DFT results

VCrB2 (Amm2) / linear response in r2SCAN / electron-phonon coupling constant 0.47
rhombohedral Mn2SiO4 (R-3) / r²SCAN / mass per unit volume 3.57 g/cm^3 / ΔE vs. competing phases -20 meV per atom / cohesive energy 5.64 eV atom⁻¹; vs observed: Mn2SiO4 (tephroite (olivine type), Pnma): density 4.1545 g/cm³ (298 K, X-ray density, X-ray diffraction)
Fe2Co2Al (R-3m), (11-20) surface / r²SCAN / workfunction 4.85 eV
Ta6Zn7 (R-3m), (01-18) surface / r²SCAN / workfunction 4.36 eV
rhombohedral Sn4Li3Se8 (R-3m) / r2SCAN+rVV10, from the Fermi surface / average plasma frequency 3.16 eV
monoclinic ordered Bi2Te2.5Se0.5 (C2/m) / r2SCAN+rVV10 / mass per unit volume 7.37 g/cm^3 / ΔE vs. competing phases 99 meV per atom / cohesive energy 2.75 eV atom⁻¹
orthorhombic Tm2SrO4 (Pnma) / r2SCAN, at 300 K with vibrations / equilibrium volume at 300 K (r2SCAN + phonons) 14.14 Å³ per atom; vs observed: volume 14.26 Å³/atom (diffraction)
K2SrP4O12 (I-4) / PBE0 / total magnetic moment per atom 0.00 Bohr magnetons per atom
hexagonal Fe3Zr2Si (P6_3/mmc), (10-13)-oriented surface / r²SCAN / surface energy 2.37 J/m^2
stillwellite-type BaBPO5 / r²SCAN / highest principal lattice thermal conductivity (LTC) at 300 K from an r2SCAN phonon BTE calculation 4.69 W/m·K
ZnBeS2 (R3m) / r²SCAN / mass per unit volume 3.39 g/cm^3 / ΔE vs. competing phases 51 meV per atom / cohesive energy 3.85 eV atom⁻¹
tetragonal Ni3La4O10 (I4/mmm) / r2SCAN+DMFT at 600 K / sensitivity of the electrical resistivity to a factor-of-ten decrease in the assumed scattering rate 19 % / electronic contribution to the thermal conductivity of the paramagnetic phase at 600 K (DMFT) 2.7 W/m·K / DMFT power factor in the paramagnetic state at 600 K 0.7 μW/(cm K²)
Ba5O4 (I4/m) / r²SCAN / K0 50 GPa
scheelite-type YAsO4 (I4_1/a) / HSE06 / calculated electronic band gap 6.14 eV
orthorhombic Ag2GeTeS2 (Imm2) / r²SCAN / K0 52 GPa
monoclinic CuCsTe3 (C2/c) / HSE06 / volume 38.1 Å³ per atom
spinel In2ZnO4 (Fd-3m) / HSE06 / total magnetic moment per atom 0.00 Bohr magnetons per atom
rhombohedral AlTe (R-3m) / HSE06+D3 / enthalpy of formation -0.39 eV atom⁻¹
tetragonal MgLi2SiSe4 (I-42m) / r2SCAN+rVV10 / enthalpy of formation -1.11 eV atom⁻¹
hexagonal ordered Sc1.5Ga0.5N (P6_3/mmc) / r2SCAN, from the optical spectrum / intraband plasma energy ħω_p 4.01 eV
trigonal Ba3O2Cl (P-3m1) / isotropic Eliashberg theory in r2SCAN / superconducting transition temperature from isotropic Eliashberg theory 0.9 K
tetragonal ZnY4Se3 (I4/mmm), (100)-oriented surface / r²SCAN / surface energy 0.69 J/m^2
C15 CaPt2 (Fd-3m) / Ziman's formula (on r2SCAN's electron-phonon coupling, with PBEsol's spin-orbit correction) / (1/ρ)(dρ/dT) of the phonon-limited resistivity at 300 K in r2SCAN with any SOC correction 0.347 % per K
B20 RuGe (P2_13) / HSE06 / minimum vertical separation between the two lowest conduction bands near the CBM (HSE06, up to 5 eV) 0.07 eV
trigonal SnY3Se2 (P-3m1) / r2SCAN, from the optical spectrum / intraband plasma energy ħω_p 3.34 eV
monoclinic ZnCd2S3 (Cc), (010)-oriented surface / r2SCAN+rVV10 / ionization potential 6.32 eV
monoclinic ZnCa2AsN (P2_1/m) / r2SCAN+rVV10 / κ_lat along the a axis at 300 K from the phonon Boltzmann equation in r2SCAN 4.36 W/m·K / κph(300 K) parallel to b from the Peierls–Boltzmann equation at the r²SCAN level 5.71 W/m·K / c-axis κ_lat at 300 K from first-principles Boltzmann transport (r²SCAN) 3.07 W/m·K / cutoff MFP giving half of the total lattice thermal conductivity at 300 K by the BTE with the r2SCAN meta-GGA 45.8 nm / average LTC at 300 K excluding isotope scattering, from r2SCAN Boltzmann transport calculations 4.49 W/m·K / Γ_4ph/Γ_total of heat-carrying phonons at 300 K (r2SCAN, BTE) 5.0 %
tetragonal In5AgTe8 (P-42m) / r²SCAN / mass per unit volume 5.61 g/cm^3 / ΔE vs. competing phases -3 meV per atom / cohesive energy 2.79 eV atom⁻¹
tetragonal InBa2O4 (I4/mmm) / r2SCAN+rVV10 / lowest plasma energy Ep over electric-field directions 0.89 eV / median-to-maximum ratio of the plasma frequencies along the three principal axes 1 / solar absorptance of a flat surface 74 % / daylight transmittance at a film thickness of 200 nm 13 % / −ε1/ε2 at 555 nm 0.00 / reflectance (555 nm) 9 %
Co4Ga3Ge (R3) / r2SCAN, for the best-conducting or the mean polarisation (remark: above a zero of ε1 at 0.34 eV that is too damped to count) / first plasmon energy Ep (best-conducting or mean polarisation) 18.40 eV
hexagonal Cu4PdTb (P-6m2), spin-orbit: if heavy / isotropic Eliashberg theory in r2SCAN / Tc (iso. Eliashberg, r2SCAN, incl. any SOC correction) 0.0 K
orthorhombic Zn2CuF5 (Cmcm) / r²SCAN / volume 12.1 Å³ per atom